compound & symmetry & system & observed & method & remark & result \\
\hline
TiS2 & I-42d & - & TiS2 (C2/m): volume = 39.12 Å³/atom (diffraction) & GFN1-xTB (tight binding) & doubtful: it relaxed to a cell whose proportions differ from the given one's by over 8% & V/N 22 Å³/atom \\
TaTiNb$_{2}$Cu$_{4}$ & No. 99 & at 8 GPa & - & vdW-DF2 & - & calculated band gap 0.0 eV \\
ZnSc2O4 & Fd-3m & - & - & r2SCAN meta-GGA & - & electron effective mass m* 0.47 m_0 \\
WMoS$_{4}$ & No. 187 & at 6 GPa & WMoS4 (alloy, P63/mmc) at ambient pressure: smallest direct gap = 1.92 eV (80 K, reflectance) & GFN1-xTB (tight binding) & - & calculated E$_{g}$^dir 1.511 eV \\
CsRbBi$_{2}$F$_{8}$ & No. 10 & +1% biaxial strain in the (010) plane & - & PBE0@PBE & doubtful: the k-points may have missed a band edge, or a crossing of bands & calculated E$_{g}$^dir 6.800 eV \\
Be3ZnO3Se & Pm & - & - & SevenNet-0 (machine-learned potential) & - & V/N 12 Å³/atom \\
Zn$_{5}$SeTe$_{4}$ & No. 44 & +0.75% biaxial strain in the (001) plane & - & PET-OMat-S+D3(BJ) (machine-learned potential) & - & V/N 27 Å³/atom \\
Cu$_{3}$V$_{2}$MnO$_{6}$ & No. 12 & - & - & PBE+U & - & net magnetic moment μ 0.7 μB/atom \\
copper monoselenide & No. 131 & - & CuSe (P63/mmc): volume = 19.31 Å³/atom (diffraction) & PBEsol+D3 & - & V/N 20 Å³/atom \\
platinum manganese & No. 123 & - & - & PET-OMat-S (machine-learned potential) & not the ground state & G$_{Hill}$ 67.77 GPa; Young's modulus (Voigt–Reuss–Hill average) 175.3 GPa; elastic stiffness coefficient c$_{11}$ 234.2 GPa; elastic stiffness coefficient c$_{12}$ 53.94 GPa; elastic stiffness coefficient c$_{13}$ 124.5 GPa; elastic stiffness coefficient c$_{33}$ 212.1 GPa \\
InGaNAs & P3m1 & - & - & PET-OMat-S (machine-learned potential) & - & V/N 20 Å³/atom \\
Cu$_{3}$PAs & No. 25 & - & - & PET-MAD-S 1.6 (machine-learned potential) & without LO-TO splitting & highest optical phonon frequency at Γ 364 cm^-1 \\
Ta$_{3}$NbC$_{4}$ & No. 221 & +2.4% biaxial strain in the (001) plane, other dimensions held & - & DFT (PBE) & - & lowest ω$_{opt}$(Γ) (< 0 if imaginary) 130.3 cm^-1 \\
trigonal magnesium arsenide & - & - & - & PBE+D3(BJ) & doubtful: the k-points may have missed a band edge, or a crossing of bands & electron effective mass m* 0.08 m_0 \\
MgCd4Se3Te2 & R3m & - & - & PBE+D4 & - & electron effective mass m* 0.08 m_0 \\
titanium orthosilicate & No. 187 & +1% uniaxial strain along [11-20] & - & DFT-LDA & - & V/N 20 Å³/atom \\
Au$_{2}$Ag & No. 194 & on the lattice of Au2In & - & WC & - & calculated band gap 0.0 eV \\
rock-salt CsCl & Fm-3m & +1% uniaxial strain along [111] & unstrained CsCl (Pm-3m): band gap = 8.3 eV & GW (G₀W₀@PBE) & - & calculated band gap 7.6 eV \\
Sr$_{2}$HfSnO$_{6}$ & No. 87 & +1.5% biaxial strain in the (001) plane & - & PET-OMat-S (machine-learned potential) & - & E$_{strain}$ 5.132 meV atom⁻¹; mean in-plane stress (negative in compression) 3.888 GPa \\
TaNbCN & P4/mmm & +3% uniaxial strain along [001] & - & DFT (PBE) & - & density of states N(E) averaged over approximately E$_{F}$ ± 0.2 eV 0.400 states/eV per atom; average electron speed at the Fermi level 8.096 10⁵ m/s; E$_{strain}$ 16.60 meV atom⁻¹; axial stress under uniaxial loading (tensile positive) 15.59 GPa \\
Sr2ZrHfO6 & P4/mmm & - & - & DFT (PBE) & - & enthalpy of formation -3.3 eV/atom \\
GeSb$_{2}$S$_{4}$ & - & 2D sheet & - & PBE0@PBE & doubtful & VBM depth below vacuum 5.7 eV \\
Li$_{2}$TaNbS$_{6}$ & No. 146 & -2% biaxial strain in the (0001) plane & - & DFT (PBE) & - & E$_{strain}$ 4.695 meV atom⁻¹; mean in-plane stress (negative in compression) -1.971 GPa \\
In5PAs4 & Cm & -3% biaxial strain in the (001) plane & - & AM05 & - & V/N 27 Å³/atom \\